Simulation summary

NiPSc in Pnma was studied in DFT (r2SCAN), where its cell volume per atom equals 13.8 Å3/atom. Within DFT (r2SCAN), monoclinic LaO$_{4}$V is found to have a cell volume per atom of 13.9 Å3/atom. When it is measured, the volume is 13.91 Å³/atom (diffraction).